Simulation summary

According to PBEsol, Y6NbO12 in R-3 has a calculated E_gap of 0.00 eV.
According to GFN1-xTB (tight binding), GaAl3As2PSb in Pm has a V/N of 22.9 Å³ per atom.
At the rVV10 level, CdTlFCl₂ in P2₁/m shows a first-shell ⟨d⟩ at the Cl site of 2.691 Å.
At the TPSS level, NiPtSi₄ in R-3m shows a density of states N(E) averaged over approximately E_F ± 0.2 eV of 0.318 states/eV per atom.
At the r2SCAN level, In₃RhZr₃Ge₂ in P-62m shows a V/N of 19.5 Å³ per atom.
According to HSE06, ZnV2O6 in Amm2 has a calculated E_g^dir of 3.426 eV. In the lab, ZnV2O6 (C2/m) shows a smallest direct gap of 2.6 eV (powder, diffuse reflectance).
According to vdW-DF-cx, TlPbTeBr in R3m has a V/N of 34.8 Å³ per atom.
According to r2SCAN+D4, Li3SbS4 in I-42m has a V/N of 21.4 Å³ per atom.
At the PET-OMAD-S (machine-learned potential) level, monoclinic Ga₂S₃ in Cc (remark: without LO-TO splitting) shows a highest optical phonon frequency at Γ of 393 cm⁻¹. Experimentally, Ga2S3 (Cc) has a highest zone-centre phonon of 407 cm⁻¹ (powder, Raman scattering).
According to HSEsol, half-Heusler RuNbSb in F-43m ((001) biaxial strain, ε = -3.6%) has a calculated E_gap of 0.78 eV.
According to MACE-MPA-0 (machine-learned potential), CuMoV₂ in P4/nmm has a G_H of 52.81 GPa, a VRH Young's modulus of 145.6 GPa, a stiffness matrix element C11 of 306.4 GPa, a stiffness matrix element C12 of 156.2 GPa, a stiffness matrix element C13 of 142.0 GPa and a stiffness matrix element C33 of 309.8 GPa.
At the r2SCAN level, SnZr₂Al in I4/mmm shows a mass per unit volume of 6.608 g/cm³, an average nearest-neighbor distance of 3.075 Å, a length of lattice vector a of 4.361 Å, a unit-cell edge length c of 8.672 Å and an average distance from the Al site to its 12 nearest neighbors of 3.078 Å.